Simulation summary

BaCrF<sub>6</sub> (R-3m, No. 166), -1% (0001) biaxial strain by r2SCAN+rVV10 => highest spin magnetic moment among all atomic sites 1.778 μ_B, elastic strain energy 1.307 meV atom⁻¹, mean biaxial stress (tension positive) -1.673 GPa
Mg<sub>4</sub>RhAu (P4/mmm, No. 123) by DFT-LDA => formation energy -0.4 eV per atom
PdNiGe (P4/nmm) by BEEF-vdW => DOS near E<sub>F</sub> (about ±0.2 eV) 0.193 states/eV per atom
Al<sub>4</sub>NAs<sub>3</sub> (Amm2, No. 38) by DFT (r2SCAN) (remark: doubtful: the average over energy may be far from the value at the Fermi level itself, and can even change the other way) => DOS near E<sub>F</sub> (about ±0.2 eV) 0.076 states/eV per atom
Ti<sub>4</sub>ZrRh (P4/mmm, No. 123) by HISS => computed band gap E<sub>g</sub> 0.0 eV
AgMnF6 (R-3, #148) by DFT-LDA (remark: doubtful) => volume per atom 11 Å³/atom
Mg2PbS3 (P-3m1) by MACE-MPA-0+D3(BJ) (machine-learned potential) => volume per atom 20 Å³/atom
HfTa<sub>2</sub>V<sub>3</sub>N<sub>6</sub> (P-6m2, No. 187) by hybrid DFT (HSE06) => DOS near E<sub>F</sub> (about ±0.4 eV) 0.194 states/eV per atom
Ba<sub>5</sub>Ta<sub>4</sub>O<sub>15</sub> (P-3m1, No. 164), uniaxial strain ∥ [1-100]: +1.6% by PET-OMat-S (machine-learned potential) => volume per atom 15 Å³/atom; vs experiment: unstrained Ba5Ta4O15 (P-3m1): volume = 14.23 Å³/atom (diffraction)
Zr<sub>2</sub>TiHfO<sub>8</sub> (C222, No. 21), at the lattice parameters of Zr<sub>2</sub>TiGeO<sub>8</sub> by evGW0@r2SCAN => computed band gap E<sub>g</sub> 5.6 eV
Ta2CB (P-3m1) by SevenNet-l3i5 (machine-learned potential) => elastic stiffness coefficient c<sub>44</sub> 121.7 GPa, VRH Poisson's ratio 0.294, longitudinal wave velocity of the polycrystalline aggregate 5.454 km/s, aggregate shear-wave velocity V<sub>S</sub> 2.945 km/s, elastic Debye temperature θ<sub>D</sub> 421.9 K
Sr<sub>2</sub>Zn (I4/mmm, No. 139) by DFT (r2SCAN) => volume per atom 37 Å³/atom
AuBeAs (P6<sub>3</sub>mc, No. 186) by r2SCAN+D4 => formation energy -0.1 eV per atom
Mn<sub>3</sub>Ni (Pm-3m, No. 221) by optB86b-vdW (remark: doubtful) => formation energy 0.0 eV per atom
Mg3GeO (Pm-3m) by rev-vdW-DF2 => Voigt–Reuss–Hill shear modulus 59.80 GPa, Hill-averaged Young's modulus 143.6 GPa, elastic stiffness coefficient c<sub>11</sub> 160.7 GPa, elastic stiffness coefficient c<sub>12</sub> 39.60 GPa, elastic stiffness coefficient c<sub>44</sub> 59.31 GPa, VRH Poisson's ratio 0.201
NSe<sub>2</sub>O (P-1, No. 2) by rVV10 => computed band gap E<sub>g</sub> 0.7 eV
SnGeSi (P-1, No. 2) by DFT (r2SCAN) => computed band gap E<sub>g</sub> 0.2 eV
Rh3IrAl4 (P4/mmm) by hybrid DFT (HSE06) => volume per atom 13 Å³/atom
KLu<sub>2</sub>FeSe<sub>6</sub> (R-3, No. 148) by hybrid DFT (HSE06) => computed band gap E<sub>g</sub> 0.0 eV
Ta<sub>2</sub>PdSi<sub>2</sub> (Immm, No. 71) by DFT (r2SCAN) => formation energy -0.6 eV per atom
SbAsP<sub>2</sub> (Cm, No. 8) by r2SCAN+D4 => volume per atom 26 Å³/atom
MgAg<sub>2</sub>SiSSe<sub>3</sub> (Cm, No. 8) by MS2 (remark: doubtful: it includes the strain energy of another functional's geometry) => formation energy -0.5 eV per atom
ordered ZnSe<sub>0.5</sub>Te<sub>0.5</sub> (P-4m2, No. 115) by DFT (r2SCAN) => a 4.173 Å, c 5.874 Å, crystal density 5.477 g/cm³, average nearest-neighbor distance 2.522 Å, shortest Te–neighbor distance in the first coordination shell 2.614 Å, longest Te–neighbour distance in the first coordination sphere 2.614 Å
Mg<sub>3</sub>Be<sub>2</sub>CdTe<sub>6</sub> (Cm, No. 8) by DFT (PBEsol) => volume per atom 29 Å³/atom
Li<sub>2</sub>InI<sub>3</sub> (P-4m2, No. 115), P = 4 GPa by DD-RSH-CAM+SOC => computed minimum vertical band gap 3.893 eV
pseudowollastonite-type SrSiO<sub>3</sub>, (100) biaxial strain, ε<sub>∥</sub> = +1.6%, ε<sub>⊥</sub> = 0 by r2SCAN+SOC => computed band gap E<sub>g</sub> 5.2 eV
Zr3Pt (Pm-3n) by DFT (r2SCAN) (remark: doubtful) => electrical resistivity at 300 K 94 uOhm cm
ordered Sn<sub>0.25</sub>Ge<sub>0.375</sub>Si<sub>0.375</sub> (Amm2, No. 38) by hybrid DFT (HSE06) => directional harmonic mean hole mass ⟨1/m<sub>h</sub>*⟩⁻¹ 0.113 m0
MgCuNiAl (F-43m) by hybrid DFT (HSE06) => volume per atom 13 Å³/atom
CsMg<sub>4</sub>Bi<sub>3</sub> (P4/mmm, No. 123) by HSE03 => lowest optical phonon frequency at Γ (imaginary shown as negative) 36.43 cm^-1
MgNiO<sub>2</sub> (I4<sub>1</sub>/amd, No. 141), +1% (001) biaxial strain by rigid-ion Morse (force field) (remark: not the ground state) => lowest optical phonon frequency at Γ (imaginary shown as negative) 180.5 cm^-1
Ti<sub>4</sub>Ta<sub>4</sub>CrMo (P-1, No. 2), -1.2% (001) biaxial strain by DFT (r2SCAN) => DOS near E<sub>F</sub> (about ±0.2 eV) 1.172 states/eV per atom, elastic strain energy 4.212 meV atom⁻¹, mean biaxial stress (tension positive) -3.353 GPa